ZrTa2Ru3 in P4/mmm | DFT (PBEsol) | density of states within about 0.2 eV of the Fermi level 0.846 states/eV per atom | Drude plasma energy (mean over directions) 4.868 eV | Drude plasma energy (in the basal plane) 4.801 eV | Drude plasma energy (along c) 4.999 eV | resistivity times mean free path, ρλ (mean over directions) 9.342 10⁻¹⁶ Ω m² | resistivity times mean free path, ρλ (in the basal plane) 10.65 10⁻¹⁶ Ω m²
In2MnZnF6 in Fm-3m | r2SCAN meta-GGA | lattice constant a 8.346 Å | density 5.300 g/cm³ | mean distance to the nearest neighbour 2.237 Å
Al6PAs2Sb3 in No. 156 | PET-OMat-S (machine-learned potential) | elastic constant C44 27.09 GPa | Poisson's ratio (Hill average) 0.268 | Vickers hardness (empirical estimate) 4.798 GPa | longitudinal speed of sound in a polycrystal 5.184 km/s | transverse speed of sound in a polycrystal 2.920 km/s | elastic Debye temperature 325.3 K
rubidium scandium indium bromide Rb2ScInBr6 in No. 148 | HSEsol+SOC | calculated smallest direct gap 3.294 eV
2-MnP4 in P-1 | MACE-MPA-0+D3(BJ) (machine-learned potential) | volume 13.8 Å³ per atom; vs expt.: volume 14.61 Å³/atom (diffraction)
InAl4P3As2 in R3m, at 3 GPa | PET-OMAD-S+D3(BJ) (machine-learned potential) | volume 21.0 Å³ per atom
gold bismuth oxide AuBiO2 in No. 11 | r2SCAN meta-GGA | formation energy -0.82 eV per atom
Y2ZnGa3Al4 intermetallic in No. 115 | HSE06 hybrid DFT | volume 19.1 Å³ per atom
yttrium cobalt silicide YCoSi in No. 129 | SOGGA | formation energy -0.84 eV per atom
Ta2Al intermetallic in No. 194 | LAK | density of states within about 0.2 eV of the Fermi level 0.581 states/eV per atom
Cu2SbAsS8 in No. 5 | HSE06+D3(BJ) | calculated smallest direct gap 1.757 eV | hole mass (harmonic mean over directions) 1.071 m_e | shear modulus (Hill average) 9.37 GPa | Young's modulus (Hill average) 24.52 GPa | Poisson's ratio (Hill average) 0.308
In2Ga2P3As in No. 156 | DFT (PBEsol) | formation energy -0.26 eV per atom